HSE06+D3 run on Tl2O (thallous oxide) (space group P-3m1, no. 164) finished: volume per atom = 22.0 Å3/atom [measured: Tl2O (R-3m): volume = 22.51 Å³/atom (diffraction)]